Computed values

crystal	space group	system	experimental value	method	remark	result
Ce2ZrS6	#164	-	-	HSE06	doubtful: the step to a band edge, which was taken from another method's bands, may not hold here	computed electronic band gap 0.90 eV
Zn2GaAl3O8	#166	-	-	r²SCAN	-	CBM effective mass 0.34 mₑ
SiO2	#33	(001) in-plane biaxial strain of -3%	unstrained SiO2 (P3221): volume 12.58 Å³/atom (298 K, diffraction)	PET-MAD-S 1.6 (machine-learned potential)	-	atomic volume 13.8 A^3/atom
ordered Nb0.5Ta0.5Si	#25	under 2.5 GPa pressure	-	r²SCAN	-	atomic volume 15.4 A^3/atom
CuGe2	Fmmm	-	-	GGA-PBEsol	-	electronic DOS in a window of about ±0.4 eV centered on the Fermi energy 0.349 states/eV per atom
InAl2P3	#156	-	-	LDA (VWN)	-	computed electronic band gap 1.17 eV
SnSSe	#10	uniaxial [001] strain of +3%	-	r2SCAN+D3(BJ)-ATM	-	energy relative to the unstrained structure 7.254 meV/atom; σ_uniaxial (tensile > 0) 3.064 GPa
B3 MgO	-	constrained to the ZnO lattice	MgO (periclase, Fm-3m): shear modulus 131 GPa (298 K, VRH aggregate from single-crystal moduli); unstrained MgO (cubic, Fm-3m): Young's modulus 300 GPa (polycrystal, 293 K)	PBEsol+U	-	isotropic shear modulus μ (Hill approximation) 45.54 GPa; E_Hill 121.3 GPa; elastic stiffness c11 146.1 GPa; elastic stiffness c12 107.3 GPa; elastic stiffness c44 79.64 GPa
Hg2Sn2S2TeSe	#25	-	-	GGA-PBEsol	doubtful: it includes the strain energy of another functional's geometry	formation energy from the elements -0.23 eV/atom
GeSiCSn	#31	uniaxial [001] strain of +1%	-	HSE06	-	computed electronic band gap 0.65 eV
HfNbV2S8	#10	-	-	SCAN	doubtful: the cells may differ in a second way, such as a distortion that only some of them made, so their differences needn't come from the stated change	electronic DOS in a window of about ±0.4 eV centered on the Fermi energy 0.591 states/eV per atom
B1 HfN	-	-	formation enthalpy -88.2 kcal/mol (B1, 298 K)	GGA-PBE	-	formation energy from the elements -1.68 eV/atom
AuBi4	Ccce	-	-	PET-MAD-S 1.6 (machine-learned potential)	-	formation energy from the elements 0.08 eV/atom
VWSi4	#12	(001) in-plane biaxial strain of +1%	-	GGA-PBE	-	lattice parameter a 8.544 Å; b lattice parameter 3.227 Å; c lattice constant 6.325 Å; crystal density 7.140 g/cm³; mean distance to the closest neighbouring atom 2.583 Å; smallest first-neighbour distance of vanadium 2.575 Å
HfVS4	-	two-dimensional crystal	-	HSEsol	doubtful: this k-mesh is coarse for a metal	work function φ 6.27 eV
Mg3SeTe2	Imm2	+0.75% biaxial strain in the (010) plane	-	GGA-PBEsol	-	atomic volume 31.0 A^3/atom
Al5Co2MnNi2	#123	-	-	MACE-MPA-0 (machine-learned potential)	-	atomic volume 12.0 A^3/atom
LiCaIn2	#216	-	-	MACE-MPA-0 (machine-learned potential)	-	min. optical phonon freq. at Γ (imag. as negative) 113.0 cm-1
BAl3PSbAs2	#38	-	-	HSE06@PBE	-	computed electronic band gap 1.58 eV
TiSiC2	#115	-	-	LDA	-	formation energy from the elements -0.01 eV/atom
In3PAs2	#21	-	-	rev-vdW-DF2	-	atomic volume 28.6 A^3/atom
MnZnOS	#156	uniaxial [0001] strain of -0.75%	-	PBE+U	-	magnetization M 1.25 μ_B/atom
Tl2BiSbTe4	C2/m	-	-	PET-MAD-S 1.6 (machine-learned potential)	-	B_0 28 GPa
In3Al2GaSe6	-	two-dimensional crystal, both in-plane lattice constants changed by +1.5%	-	PBE0@PBE	doubtful	E_vac − E_CBM 3.83 eV